Calculated properties

Crystal	Symmetry	System	measured	Method	Remark	Volume [Å³/atom]
orthorhombic TiOHCl	Pmm2	under biaxial strain of +1.6% in the (001) plane	-	r2SCAN	doubtful	13.4
beta-gallium selenide	-	under biaxial strain of +1% in the (0001) plane	unstrained GaSe (P63/mmc): volume = 24.13 Å³/atom (diffraction)	SevenNet-l3i5+D3(BJ) (machine-learned potential)	-	24.9
TiSiC2	P3m1	-	-	SevenNet-0 (machine-learned potential)	-	11.7
orthorhombic Sr2ZrTiO6	Pmm2	-	-	PBE	-	13.6